ordered Sn0.5Ge0.25Si0.25 (Pmm2, orthorhombic), ε_biax = +2% in the (001) plane | GFN1-xTB (tight binding) | average volume per atom 27.9 Å3/atom
ZnIn2Se4 (I-4) | PBE | bulk modulus 29 GPa
NiCo3Si4 (R3, rhombohedral), uniaxial strain ε = +1.5% along [1-100] | PBE | density of states N(E) averaged over approximately E_F ± 0.2 eV 0.402 states/eV per atom | E(ε) − E(0) 2.063 meV per atom | stress along the uniaxial loading direction (positive for tension) 4.002 GPa
Cd2HgSSe2 (Imm2, orthorhombic) | PBE0@PBE | computed energy band gap 1.51 eV
ordered Zn0.5Hg0.5S0.5Se0.5 (Pmm2, orthorhombic), ε_biax = +3% in the (001) plane, all other strains zero | MACE-MPA-0 (machine-learned potential) | E(ε) − E(0) 13.75 meV per atom | average in-plane stress (tensile positive) 2.721 GPa
MnFe4Pd5 (P2/m), on the lattice of MnFe4Ni5 | r2SCAN+rVV10 | net spin moment 1.63 μB/atom
NbTaVC3 (P3m1, trigonal) | WC | density of states N(E) averaged over approximately E_F ± 0.4 eV 0.443 states/eV per atom
FeCo3PtNi3 (Pmm2), +2.4% uniaxial strain along [010] | EAM (force field) | E(ε) − E(0) 4.885 meV per atom | stress along the uniaxial loading direction (positive for tension) 5.685 GPa
LuScO3 (I4/mcm) | PBE | mass density 7.190 g/cm3 | mean nearest-neighbor separation 2.099 Å | a 5.605 Å | lattice parameter c 7.879 Å | average distance from the Lu site to its 4 nearest neighbors 2.348 Å
cubic hafnium oxide (Fm-3m, cubic), under 8 GPa pressure | PBE | average volume per atom 10.7 Å3/atom; vs experiment: HfO2 (Fm-3m) at ambient pressure: volume 11.15 Å³/atom (diffraction)
ordered Na0.4Li0.6F (I4/mmm, tetragonal), ε_biax = +3% in the (001) plane, all other strains zero | PBE | E(ε) − E(0) 6.924 meV per atom | average in-plane stress (tensile positive) 3.030 GPa
ScTaAl2As2 (F222) | LDA | average volume per atom 16.4 Å3/atom
B31 nickel monosilicide, ε_biax = +2.4% in the (001) plane | MACE-MPA-0 (machine-learned potential) | E(ε) − E(0) 10.07 meV per atom | average in-plane stress (tensile positive) 5.314 GPa
IrRuO4 (P-42_1m, tetragonal), ε_biax = +3% in the (110) plane | MACE-MPA-0 (machine-learned potential) | E(ε) − E(0) 30.96 meV per atom | average in-plane stress (tensile positive) 14.61 GPa
hcp cobalt, ε_biax = +1% in the (0001) plane | PBE | density of states N(E) averaged over approximately E_F ± 0.2 eV 0.837 states/eV per atom | degree of spin polarisation around E_F -61.88 % | maximum site-projected spin moment 1.668 Bohr magnetons; vs experiment: unstrained Co (P63/mmc): ordered moment 1.72 μB (for Co, 0 K, neutron diffraction)
ordered ZnS0.5Se0.5 (P-4m2, tetragonal) | PBE+D3(BJ) | ΔE_f -0.75 eV per atom
silica (I-4m2, tetragonal) | MACE-MPA-0 (machine-learned potential) | ΔE_f -2.95 eV per atom; vs experiment: SiO2 (tridymite): formation enthalpy -217.1 kcal/mol
ordered MgS0.5Se0.5 (F-43m, cubic) | PET-OMat-S (machine-learned potential) | average volume per atom 25.0 Å3/atom
MnNi6O8 (R-3m, rhombohedral), ε_biax = -0.5% in the (0001) plane | PBE | a 5.894 Å | lattice parameter c 14.42 Å | mass density 6.146 g/cm3 | mean nearest-neighbor separation 2.006 Å | shortest Ni nearest-neighbour distance 2.082 Å | longest Ni bond length in the first coordination shell 2.094 Å
ordered In1.5Ga0.5O3 (R3, rhombohedral) | HSE06@PBE | computed energy band gap 2.68 eV
CaTiCl5 (C2/c) | PET-OMat-S (machine-learned potential) | average volume per atom 27.4 Å3/atom
PbSi2CGe2 (Imm2, orthorhombic) | LDA | ΔE_f 0.30 eV per atom
lithium tetrabromogallate, free-standing 2D crystal | PBE | ionization potential (IP) 7.00 eV
bcc silver | PBEsol | density of states N(E) averaged over approximately E_F ± 0.2 eV 0.280 states/eV per atom | average band velocity magnitude at E_F 13.80 10⁵ m/s | elastic stiffness c11 106.6 GPa | elastic stiffness c12 116.7 GPa | elastic stiffness c44 67.03 GPa